Computed values

Calculations on a Sb_Ge center (site 2 of 5) in SiGe5N8 (space group Pm) (doped with 20% antimony) with DFT (PBEsol) (remark: doubtful: the moment doesn't fit the electron count, so bands are partly filled on this k-mesh) yield a net μ_spin per cell of 0.864 Bohr magnetons and a largest on-site spin moment of 0.258 Bohr magnetons.
With DFT-LDA, we obtain for In substituting for Ge (site 1 of 2) in GeSi2N4 (space group Pm) (1 in 4) a calculated widest band gap in the vicinity of the Fermi level of 3.205 eV and a calculated energy gap between occupied and unoccupied states of 0.000 eV.
With r2SCAN+rVV10, we obtain for a (111)-oriented antifluorite Ir2P surface (9.7 Å thin film) a density of electronic states g(E) within roughly 0.2 eV on either side of the Fermi level of 0.306 states/eV per atom.
Calculations on Y3Pd4 (space group R-3) with BLYP yield a density of electronic states g(E) within roughly 0.4 eV on either side of the Fermi level of 0.526 states/eV per atom.
Calculations on In2AlScO6 (space group Cm) with MACE-MPA-0 (machine-learned potential) yield a Poisson's ratio (Voigt–Reuss–Hill average) of 0.243, a longitudinal acoustic velocity (polycrystalline average) of 5.268 km s⁻¹, a transverse wave speed cT in a polycrystalline solid of 3.069 km s⁻¹ and a Debye temperature (elastic) of 431.3 K.
With DFT (PBEsol), we obtain for a (110)-oriented Ni3Pd surface (space group Pmmm) (4.1 Å thin film) a work function of 5.2 eV.
Calculations on a V_Mg (q = 0) center in MgCd2S3 (space group P3m1) (24-site supercell) with DFT-LDA (remark: doubtful: the moment doesn't fit the electron count, so bands are partly filled on this k-mesh) yield a net μ_spin per cell of 1.232 Bohr magnetons and a largest on-site spin moment of 0.277 Bohr magnetons.
Calculations on a Zn_Mg center (8-fold site) in CdMg3Li4 (space group R-3m) (sublattice concentration 1/12) with r2SCAN meta-GGA yield a lattice parameter along the a axis of 4.724 Å, a c-axis lattice parameter of 23.16 Å, an average of the 8 shortest interatomic distances from the doping site of 2.804 Å and a volume change per atom of -2.232 %.
With DFT (PBE), we obtain for a (110) surface slab of InN (approx. thickness 8 Å, Ga instead of the outermost In) a density of electronic states g(E) within roughly 0.2 eV on either side of the Fermi level of 0.282 states/eV per atom.
Calculations on InZnScO4 (space group R3m) with DFT (PBEsol) yield a lowest ω_opt(Γ) (< 0 if imaginary) of 79.99 cm⁻¹.
Calculations on BaMoAs2O8 (space group C2/m) with MS2 (remark: doubtful: it includes the strain energy of another functional's geometry) yield a formation energy per atom of -1.9 eV per atom.
Calculations on a Se_S (q = 0) center (site 2 of 3) in a sheet of ZrHf2SeS5 (36-site supercell) with DFT (PBEsol) yield an IP of 6.1 eV.
With r2SCAN meta-GGA, we obtain for a (010)-oriented ZrHf3N4 surface (space group C2/m) (4.8 Å thin film) a calculated energy band gap of 0.0 eV.
With DFT-LDA, we obtain for a Cd_Zn center in ZnTh2 (space group I4/mcm) (doped with 25% cadmium) a density of electronic states g(E) within roughly 0.4 eV on either side of the Fermi level of 1.171 states/eV per atom.
Calculations on cubic BaF2 (space group Fm-3m) with SevenNet-0 (machine-learned potential) yield an average volume per atom of 21 Å^3/atom. Measurements on it find a volume of 19.86 Å³/atom (diffraction).
Calculations on a (010)-oriented PdTiSi2 surface (space group P2_1/m) (3.5 Å thin film) with DFT (PBE) yield a work function of 4.6 eV.
With DFT-LDA, we obtain for a neutral Ga vacancy in ScGaN2 (space group R-3m) (under +1% of biaxial strain in the (0001) plane ({111} on the underlying cubic axes), 28-atom cell) (remark: doubtful) a net μ_spin per cell of 0.078 Bohr magnetons and a largest on-site spin moment of 0.004 Bohr magnetons.
With DFT (PBEsol), we obtain for Ge4Si (space group I-4m2) a calculated widest band gap in the vicinity of the Fermi level of 0.264 eV and a calculated energy gap between occupied and unoccupied states of 0.264 eV. In the lab, Ge0.8Si0.2 (diamond, random alloy, Fd-3m) shows a band gap of 0.85 eV (300 K).
Calculations on an In_i (q = 0) center in cubic spinel In2CdO4 (vs. pure elements, 28 atoms/cell) with PBE+D3(BJ) (remark: doubtful: it includes the strain energy of another functional's geometry) yield a formation energy of 2.8 eV.
Calculations on a V_O (q = 0) center in Ti2SO (space group Imm2) (vs. pure elements, 32 atoms/cell) with DFT-LDA (remark: doubtful: it includes the strain energy of another functional's geometry) yield a formation energy of 5.8 eV.
Calculations on ScSb3Se2Te4 (space group Pm) with PBE+D3(BJ) yield an electron effective mass m* of 0.27 m₀.
With DFT (PBEsol), we obtain for a neutral H interstitial in TiSn3O8 (space group Cmmm) (24-atom cell, from the pure elements) a formation energy of 0.4 eV.
With DFT (PBE), we obtain for WZrHfN3 (space group Imm2) a formation energy per atom of -1.1 eV per atom.
With PET-MAD-S 1.6 (machine-learned potential), we obtain for the (100) surface of Zr2Au (space group I4/mmm) (6.6 Å film) a surface energy σ of 2.0 J m-2.